Simulation summary

rhombohedral sulphur in R-3, #148 (P = 1 GPa) was studied in rVV10 (remark: without LO-TO splitting), where its highest optical phonon frequency at Γ equals 430 cm-1. Experiment gives S (R-3) at ambient pressure a highest zone-centre phonon of 471 cm⁻¹ (183 K, Raman).
Within HSE06, BaNi in P6_3/mmc, #194 (remark: without LO-TO splitting) is found to have a highest optical phonon frequency at Γ of 208 cm-1.